According to DFT-r2SCAN, rhombohedral Au-Pd compound AuPd₄ [#166] has a density of electronic states g(E) within roughly 0.2 eV on either side of the Fermi level of 1.672 states/eV per atom and an energy per atom referenced to the I4/mmm structure of 12.13 meV atom⁻¹. According to DFT-PBEsol, trigonal LaLuO₃ (lanthanum lutetium oxide) [#156] (-1.5% [11-20] uniaxial strain) (remark: without LO-TO splitting) has a highest phonon wavenumber at q = 0 (without LO–TO splitting) of 517 cm-1. According to rVV10, Nb4Se3S5 [Cm] (Cm order with 50% unlike pairs) has a formation enthalpy of -1.00 eV atom⁻¹. At the DFT-r2SCAN level, RuIrO4 [Cmmm] (+3% uniaxial strain along [010]) (remark: doubtful) shows an elastic strain energy of 11.93 meV atom⁻¹. According to rev-vdW-DF2, tetragonal ordered Sn₀.₆₂₅Ge₀.₃₇₅O [#99] (+0.75% biaxial strain parallel to (001)) has a hole effective mass (harmonic mean over directions) of 2.363 mₑ, an elastic strain energy of 0.862 meV atom⁻¹ and a direction-averaged in-plane stress σip (positive for tension) of 1.279 GPa. According to DFT-HSE06, Ga2AlB2N5 [R3m] (at 6 GPa) has a calculated band gap Eg of 4.01 eV. At the MACE-MPA-0+D3(BJ) (machine-learned potential) level, monoclinic C₃H₆NSb [#15] (pressurized to 1 GPa) (remark: doubtful: it relaxed to a cell whose proportions differ from the given one's by over 8%) shows a softest optical mode frequency at q = 0 (negative if unstable) of 31.00 cm-1. At the rVV10 level, triclinic C₁₀H₂₀MgO₁₂ [#2] (pressurized to 0.5 GPa) shows a CBM effective mass of 2.01 mₑ. At the PET-MAD-S 1.6 (machine-learned potential) level, BaPb3 [R-3m] (+0.75% uniaxial strain along [0001]) shows an elastic strain energy of 0.263 meV atom⁻¹ and a σ (uniaxial, tension positive) of 0.335 GPa. At the PET-OMat-S (machine-learned potential) level, rhombohedral bismuth (+0.75% [11-20] uniaxial strain) shows a volume per atom of 36.7 Å^3/atom. In the lab, unstrained Bi (R-3m) shows a volume of 35.07 Å³/atom (78 K, diffraction). At the GLLB-SC level, AgC6F5 [Cmcm] (+1.12% shear strain between [001] and [100]) shows a hole effective mass (harmonic mean over directions) of 1.267 mₑ. At the DFT-r2SCAN level, rhombohedral Mo-Co compound MoCo₃ [#166] shows a volume per atom of 11.3 Å^3/atom. Measurements on MoCo3 (P63/mmc) find a volume of 11.69 Å³/atom (diffraction). According to rSCAN, BiCo2F9 [P321] has a net magnetization of 0.67 μ_B/atom. At the r2SCAN+rVV10 level, bcc molybdenum (uniaxial strain ∥ [001]: +2.4%, transverse dimensions constant) shows a density of electronic states g(E) within roughly 0.2 eV on either side of the Fermi level of 0.575 states/eV per atom, a mean Fermi speed of 8.194 10⁵ m/s and a σ (uniaxial, tension positive) of 11.22 GPa. According to r2SCAN+rVV10, trigonal AsB₃Ga₅N₇ [#156] has a formation enthalpy of -0.46 eV atom⁻¹. According to DFT-r2SCAN, Mg2LaTaO6 [R-3] (at 5 GPa) has a length of lattice vector a of 5.521 Å, a c lattice constant of 14.17 Å, a volumetric mass density of 6.183 g cm⁻³, a ⟨dNN⟩ of 2.028 Å, a minimum first-shell coordination distance d_min of La of 2.392 Å and a longest La bond length in the first coordination shell of 2.392 Å.